| crystal | symmetry | case | measured | method | remark | maximum zone-center phonon frequency (no LO-TO splitting) [1/cm] |
|---|---|---|---|---|---|---|
| rock-salt CaSe | Fm-3m | - | highest zone-centre phonon = 168 cm⁻¹ (single crystal, infrared reflection) | LDA | without LO-TO splitting | 192 |
| LiKTe | P4/nmm | - | - | PBEsol | without LO-TO splitting | 334 |
| Ti | P6/mmm | -1.5% biaxial strain in the (0001) plane | - | PET-OMat-S (machine-learned potential) | without LO-TO splitting | 212 |
| vacancy-ordered double perovskite ZrCs2Cl6 | - | - | - | PBEsol | without LO-TO splitting | 318 |
| MgZn2O3 | I-4m2 | +1% biaxial strain in the (100) plane | - | PBEsol | without LO-TO splitting | 574 |
| AlB2N2P | I-4m2 | - | - | PET-MAD-S 1.6 (machine-learned potential) | without LO-TO splitting | 947 |
| AlB2-type ZrB2 | P6/mmm | pressure: 5 GPa | - | PET-OMAD-S (machine-learned potential) | without LO-TO splitting | 763 |
| B2 RuHf | Pm-3m | - | - | PET-OMAD-S (machine-learned potential) | without LO-TO splitting | 159 |
| GaSc2C2 | I4/mmm | - | - | PET-OMAD-S (machine-learned potential) | without LO-TO splitting | 687 |
| Ru3NbTi2 | P4/mmm | - | - | PBEsol | without LO-TO splitting | 325 |
| inverse perovskite InLa3N | - | - | - | PET-OMAD-S (machine-learned potential) | without LO-TO splitting | 185 |
| α-GeTe | R3m | at 1.5 GPa | GeTe (R3m) at ambient pressure: highest zone-centre phonon = 123 cm⁻¹ (Raman) | PET-OMAD-S (machine-learned potential) | without LO-TO splitting | 89 |